First-principles data

When Na3AgNiO3 in Cc is calculated with r2SCAN meta-GGA, the largest atomic spin magnetic moment is 1.460 μ_B.
We ran GGA-PBE on Sr2TiMnO6 in P4/mmm (-1.6% biaxial strain in the (001) plane) (remark: not the ground state) and found that its largest atomic spin magnetic moment is 2.593 μ_B, its E_strain is 6.966 meV atom⁻¹ and its average in-plane stress (σ_xx + σ_yy)/2 (tensile > 0) is -5.843 GPa.
We ran HSE03 on an isolated sheet of CoC2N2S2 (+3% in-plane uniaxial strain perpendicular to the shortest lattice vector) and found that its largest atomic spin magnetic moment is 0.916 μ_B.
When VTi2HfO8 in Pmmm is calculated with GGA-PBE, the largest atomic spin magnetic moment is 0.829 μ_B.
We ran revPBE on NiRbI3 in P63/mmc and found that its largest atomic spin magnetic moment is 1.312 μ_B.
We ran PBE+U on CrLa2MgO6 in P-1 and found that its largest atomic spin magnetic moment is 2.040 μ_B.
We ran revPBE on LiVF4 in I41/a (spins ferromagnetic) and found that its largest atomic spin magnetic moment is 1.836 μ_B.
When Mn2ScSr5O10 in I4/mmm is calculated with r2SCAN meta-GGA, the largest atomic spin magnetic moment is 3.290 μ_B.
When Ga3ZnEu in Pm-3m is calculated with PBE+U, the largest atomic spin magnetic moment is 6.710 μ_B.
We ran PBE+U on Ga3Fe2MnO9 in Cmcm and found that its largest atomic spin magnetic moment is 4.200 μ_B.
We ran SCAN on Li8VO6 in R-3 (-1% biaxial strain in the (0001) plane) and found that its largest atomic spin magnetic moment is 1.017 μ_B.
When ordered Ru2Ge0.5Si0.5 in P-6m2 (under 6 GPa) is calculated with GGA-PBE (remark: doubtful), the largest atomic spin magnetic moment is 0.420 μ_B.
We ran r2SCAN meta-GGA on Mn5CaO8 in C2 and found that its largest atomic spin magnetic moment is 4.450 μ_B.
We ran revPBE on Ti2NiFeO6 in R3 and found that its largest atomic spin magnetic moment is 3.497 μ_B.
When MnSbSe2I in C2/m (opposite spins on successive (001) layers) is calculated with DFT-LDA, the largest atomic spin magnetic moment is 4.259 μ_B and the energy relative to the FM-initialized state is -82.75 meV per Mn atom.
We ran GGA-PBE on Mn2BiScO6 in R3 and found that its largest atomic spin magnetic moment is 4.230 μ_B.
When TiNiCl6 in R3 (under biaxial strain of +3% in the (0001) plane) is calculated with revPBE, the largest atomic spin magnetic moment is 1.437 μ_B.
We ran GGA-PBEsol on Pt6FeMn in P4/mmm (+1.5% biaxial (100) strain at constant perpendicular cell length) and found that its largest atomic spin magnetic moment is 3.791 μ_B.
We ran r2SCAN meta-GGA on CrMgK2F6 in I4/mmm (under 10 GPa) and found that its largest atomic spin magnetic moment is 3.747 μ_B.
We ran GGA-PBE on an isolated sheet of ordered VSe1.5Te0.5 and found that its largest atomic spin magnetic moment is 0.962 μ_B.
When LiFeC2O6 in R32 (+0.75% uniaxial strain along [0001]) is calculated with PBE+U, the largest atomic spin magnetic moment is 4.220 μ_B.
When MgMo in Pm-3m (using the TiMg cell parameters) is calculated with GGA-PBE (remark: doubtful), the largest atomic spin magnetic moment is 1.124 μ_B.
When LiAsCr4O8 in I-4m2 (under biaxial strain of +0.5% in the (001) plane) is calculated with GGA-PBEsol, the largest atomic spin magnetic moment is 2.246 μ_B, the E_strain is 0.279 meV atom⁻¹ and the average in-plane stress (σ_xx + σ_yy)/2 (tensile > 0) is 0.850 GPa.
We ran DFT-LDA on CdMnS2 in P3m1 (on the lattice of CdMnSe2) and found that its largest atomic spin magnetic moment is 4.772 μ_B.
We ran GGA-PBE on CoNi2P3 in Cmc21 and found that its largest atomic spin magnetic moment is 0.000 μ_B.
We ran PBE+U on CoS2O5 in C2/c and found that its largest atomic spin magnetic moment is 2.760 μ_B.
When an isolated sheet of Bi2MnSe4 is calculated with HSE06 hybrid DFT, the largest atomic spin magnetic moment is 4.474 μ_B.
We ran TPSS on Cu2FeWSb2 in P4mm and found that its largest atomic spin magnetic moment is 1.876 μ_B.
We ran HSEsol on VTaNb2O8 in Cmm2 (remark: not the ground state) and found that its largest atomic spin magnetic moment is 1.822 μ_B.
We ran HSE06 hybrid DFT on double perovskite MoMnBa2O6 in Fm-3m and found that its largest atomic spin magnetic moment is 4.530 μ_B. Experimentally, it has an ordered moment of 3.87 μB (for Mn, in a non-collinear model, at 1.5 K, by neutron diffraction, on a powder).
When MnNaCsO2 in Cccm is calculated with PBE+U, the largest atomic spin magnetic moment is 4.480 μ_B.
When NiAs-type chromium monotelluride is calculated with HSE06 hybrid DFT (remark: not the ground state), the largest atomic spin magnetic moment is 3.887 μ_B. Experiment gives CrTe (P63/mmc) an ordered moment of 2.45 μB (NiAs type, for Cr).